First-principles data

ordered Al₀.₅In₀.₅P₃O₉ (P1) / DFT-PBE / effective mass of electrons 0.73 m₀
ordered In₀.₇₅Al₀.₂₅N(112̄0) (P3m1), 3.4 Å film / HSE06@PBE / ionisation energy 6.30 eV
hafnium zirconium nitride HfZr₂N₃ (Immm) / TPSS / DOS within ~0.4 eV of EF 0.316 states/eV per atom
In₄AsN₃ (P4̄3m) / DFT (LDA) / formation enthalpy -0.02 eV/atom
rock salt TiC (Fm3̄m), Sc substituting for Ti, 1 in 16 / DFT (LDA) (remark: doubtful: it includes the strain energy of another functional's geometry) / substitution energy 1.29 eV
ordered Mg₀.₅Cd₀.₅S₀.₅Se₀.₅(112̄0) (R3m), 4.2 Å film / DFT-PBEsol / ionisation energy 6.24 eV
Ca₂SrPBi(110) (P4/mmm), 12.3 Å film / DFT-PBE / surface energy per unit area 0.38 J/m²
intermetallic TaW₂(001) (Fmmm), 6.8 Å film / DFT-PBEsol / DOS within ~0.2 eV of EF 0.924 states/eV per atom
WOS (Cmmm), (100) surface, 13.8 Å film / DFT-PBEsol / vacuum work function 4.76 eV
barium cadmium phosphide BaCd₂P₂ (P3̄m1), neutral P vacancy, 30-atom cell / PBE0 / calculated max. energy gap near EF 0.979 eV / calculated ε(lowest unoccupied) − ε(highest occupied) 0.074 eV / net magnetic moment of the simulation cell (spin only) 0.991 Bohr magnetons / largest single-site spin moment (m_max) 0.052 Bohr magnetons [experiment: undoped BaCd2P2 (P-3m1): band gap 1.46 eV (powder, photoluminescence)]
ordered TiSi₀.₅Ge₀.₅ (Pmmm), neutral Ti vacancy (site 2 of 2), under -1.2% of biaxial strain in the (100) plane (on the ordered crystal's own axes), 32-atom cell, from the pure elements / DFT-r2SCAN (remark: doubtful: it includes the strain energy of another functional's geometry) / E_f 1.89 eV
Ga4AlAs5 (Cm) / PET-OMat-S (machine-learned potential) / formation enthalpy -0.36 eV/atom